DFT results

Within r2SCAN, weberite-type NbLa3O7 (space group Pnma, orthorhombic) is found to have a volume of 15.1 Å³/atom. In the lab, it shows a volume of 14.94 Å³/atom (diffraction).
Within HSE06+D3(BJ), C4H10Br2CuN10 (space group P-1, triclinic) (at 8 GPa) is found to have a volume of 8.5 Å³/atom. As measured, C4H10Br2CuN10 (P-1) at ambient pressure has a volume of 11.06 Å³/atom (295 K, diffraction).
Within PBEsol, the Pu-Mn compound PuMn2 (space group Fd-3m, cubic) is found to have a volume of 12.9 Å³/atom.
Within MACE-MPA-0 (machine-learned potential), ScZrTaO6 (scandium zirconium tantalum oxide) (space group P4_2nm, tetragonal) is found to have a volume of 12.6 Å³/atom.
NbPtGe (niobium platinum germanide) (space group Pnma, orthorhombic) was studied in r2SCAN, where its volume equals 16.0 Å³/atom.
Within r2SCAN, VMoB3 (vanadium molybdenum boride) (space group C2/m, monoclinic) is found to have a volume of 8.8 Å³/atom.
InSiO3 (space group P-31m) was studied in PBEsol, where its volume equals 13.6 Å³/atom.
Within PET-MAD-S 1.6 (machine-learned potential), CdSnMg2Te4 (cadmium tin magnesium telluride) (space group I-4, tetragonal) is found to have a volume of 37.0 Å³/atom.
K5H4Br (space group R-3m, rhombohedral) was studied in vdW-DF3-opt2, where its volume equals 24.7 Å³/atom.
C6H4BrNO (space group P2_1, monoclinic) was studied in rVV10, where its volume equals 11.7 Å³/atom. Measurements on C6H4BrNO (P21) find a volume of 11.84 Å³/atom (100 K, diffraction).
Within HSEsol, the Ti-W-Al compound Ti2WAl2 (space group C2/m, monoclinic) (at 15 GPa) is found to have a volume of 14.3 Å³/atom.
Al2In3N4Sb (space group R3m, rhombohedral) (at 1.5 GPa) was studied in r2SCAN, where its volume equals 16.4 Å³/atom.
Within PBEsol, ordered Mg1.5Zn0.5Hf2Co3 (space group Pm, monoclinic) is found to have a volume of 15.4 Å³/atom.
Within rVV10, C2Cl4N3P (space group Cmcm, orthorhombic) is found to have a volume of 19.0 Å³/atom.
CrV2WN4 (chromium vanadium tungsten nitride) (space group P-6m2, hexagonal) (+3% uniaxial strain along [0001]) was studied in LDA, where its volume equals 8.8 Å³/atom.
CsTlCu2Br4 (cesium thallium copper bromide) (space group I222, orthorhombic) was studied in LDA, where its volume equals 28.6 Å³/atom.
Within CHGNet 0.3.0 (machine-learned potential), FePtO4 (iron platinum oxide) (space group Imm2, orthorhombic) is found to have a volume of 11.0 Å³/atom.
Within PBEsol, Mn5SeTe4 (space group I-4m2) (no spin) is found to have a volume of 21.4 Å³/atom.
FeSe (iron selenide) (space group P6_3/mmc, hexagonal) was studied in r2SCAN (remark: not the ground state; doubtful: it relaxed to a cell whose proportions differ from the given one's by over 8%), where its volume equals 18.1 Å³/atom. As measured, FeSe (P63/mmc) has a volume of 17.06 Å³/atom (diffraction).
Within MACE-MPA-0+D3(BJ) (machine-learned potential), TeAsCl (space group P3m1, trigonal) is found to have a volume of 28.5 Å³/atom.
the Ce-Zn-In compound CeZnIn (space group P6_3/mmc, hexagonal) (+1.5% biaxial strain in the (11-20) plane) was studied in r2SCAN (remark: doubtful: it relaxed to a cell whose proportions differ from the given one's by over 8%), where its volume equals 24.5 Å³/atom.
CO2 phase III (+2.25% biaxial strain in the (010) plane) was studied in PBEsol+D3, where its volume equals 13.4 Å³/atom. Measurements on unstrained CO2 (Pa-3) find a volume of 14.82 Å³/atom (150 K, diffraction).
ordered AlP0.5As0.5 (space group P-3m1, trigonal) was studied in PET-OMat-S (machine-learned potential), where its volume equals 17.5 Å³/atom.
rock-salt ZnO (space group Fm-3m, cubic) (-0.5% uniaxial strain along [111]) was studied in PBEsol, where its volume equals 9.7 Å³/atom. When unstrained ZnO (P63mc) is measured, the volume is 11.90 Å³/atom (298 K, diffraction).
Within r2SCAN, Y5AgSe8 (yttrium silver selenide) (space group I-4, tetragonal) is found to have a volume of 23.7 Å³/atom.
HfV2N (hafnium vanadium nitride) (space group Cmc2_1, orthorhombic) was studied in r2SCAN, where its volume equals 13.3 Å³/atom.
Within rVV10, C10H4F3NO2S (space group P2_1/c, monoclinic) is found to have a volume of 10.9 Å³/atom. In experiments on C10H4F3NO2S (P21/c), the volume is 11.35 Å³/atom (120 K, diffraction).
Within PBEsol, the Fe-Co-Ni compound Fe6Co5Ni (space group Immm, orthorhombic) is found to have a volume of 11.0 Å³/atom.
Within PBEsol, Fe2WCSn (space group P4/mmm, tetragonal) (+2% biaxial strain in the (001) plane) is found to have a volume of 13.1 Å³/atom.
La2MoO6 (lanthanum molybdenum oxide) (space group I-42m, tetragonal) (at 3 GPa) was studied in PBEsol, where its volume equals 15.8 Å³/atom. As measured, La2MoO6 (I-42m) at ambient pressure has a volume of 14.85 Å³/atom (diffraction).
Sr3SiSe (space group Imma) was studied in PBE0, where its volume equals 36.9 Å³/atom.
SrIn5O8 (strontium indium oxide) (space group F-43m, cubic) was studied in MACE-MPA-0 (machine-learned potential), where its volume equals 15.4 Å³/atom.